Computed values

r2SCAN meta-GGA predicts that WFe3Si2 in P4/mmm (at 3 GPa) has a density of states within about 0.2 eV of the Fermi level of 0.396 states/eV per atom.

r2SCAN+D3(BJ) gives 1T-niobium(IV) sulfide (+1% axial strain in the [11-20] direction) a density of states within about 0.2 eV of the Fermi level of 0.609 states/eV per atom, a mean Fermi velocity of 4.488 10⁵ m/s, an energy relative to the unstrained cell of 0.819 meV/atom and a uniaxial stress, positive in tension of 1.468 GPa.

r2SCAN+D4 predicts that Cu2ZnSi2 in C2/m, #12 (-1% equibiaxial strain in (001)) has a density of states within about 0.2 eV of the Fermi level of 0.274 states/eV per atom.

DFT-LDA predicts that Y3CuSe6 in P-1, #2 (+3% [001] uniaxial strain, lateral dimensions fixed) has a density of states within about 0.2 eV of the Fermi level of 0.255 states/eV per atom, an energy relative to the unstrained cell of 5.835 meV/atom and a uniaxial stress, positive in tension of 2.506 GPa.

r2SCAN meta-GGA gives CaIrO3-type diiron trioxide (under biaxial strain of -2.4% in the (001) plane, other dimensions fixed) a density of states within about 0.2 eV of the Fermi level of 0.310 states/eV per atom, a spin polarisation near the Fermi level of 52.49 %, a largest spin moment on one atom of 4.085 μB, an energy relative to the unstrained cell of 18.36 meV/atom and a mean in-plane stress, positive in tension of -12.63 GPa. Experimentally, unstrained Fe2O3 (R-3c) has an ordered moment of 4.6 μB (for Fe).

LAK gives MoCr2Ge in Ama2, #40 a density of states within about 0.2 eV of the Fermi level of 0.647 states/eV per atom.

r2SCAN meta-GGA predicts that Zr3N in P6322, #182 (cell parameters taken from Ti3N) has a density of states within about 0.2 eV of the Fermi level of 0.926 states/eV per atom.

LAK predicts that RhCu2Al3 in P-3m1, #164 has a density of states within about 0.2 eV of the Fermi level of 0.226 states/eV per atom.